At the PET-MAD-S 1.6+D3(BJ) (machine-learned potential) level, MgCdHgS3 (C2221) shows a Voigt–Reuss–Hill shear modulus of 15.03 GPa, an E_VRH of 41.58 GPa, a νH of 0.383, a longitudinal wave velocity of the polycrystalline aggregate of 4.006 km s⁻¹, a polycrystalline shear wave velocity of 1.744 km s⁻¹ and a ΘD (elastic) of 202.6 K.
At the r²SCAN level, rutile MgF2 (+2% biaxial strain in the (110) plane) (remark: without LO-TO splitting) shows a highest-frequency Γ mode without LO–TO splitting of 502 1/cm. Experiment gives unstrained MgF2 (rutile, P42/mnm) a highest zone-centre phonon of 511.2 cm⁻¹ (single crystal, 300 K, Raman spectroscopy).
At the r²SCAN level, MgV2O4 (Cmcm) (spins ferromagnetic) shows an average volume per atom of 9.6 Å^3/atom. When MgV2O4 (Fd-3m) is measured, the volume is 10.66 Å³/atom (diffraction).
At the LDA level, LiIrS2 (P-3m1) shows a hole eff. mass (directional harmonic avg.) of 0.687 m0, a Voigt–Reuss–Hill shear modulus of 48.58 GPa, an E_VRH of 122.4 GPa, an elastic stiffness constant C11 of 217.9 GPa and an elastic stiffness constant C12 of 72.90 GPa.